DFT results

Q: What does BLYP give for Heusler MnCo2Si in Fm-3m, #225?
A: The net spin moment is 1.25 μB/atom.
As measured, it has a saturation moment per atom of 1.268 μB (L2_1 full Heusler, 4 K, neutron diffraction).